triclinic C<sub>8</sub>H<sub>12</sub>O<sub>4</sub> [#2] | PET-OMAD-S+D3(BJ) (machine-learned potential) | cell volume per atom: 8 Å^3/atom [experiment: volume 8.83 Å³/atom (296 K, diffraction)]
Cs2TlI3 [Immm] | PET-OMAD-S (machine-learned potential) | cell volume per atom: 50 Å^3/atom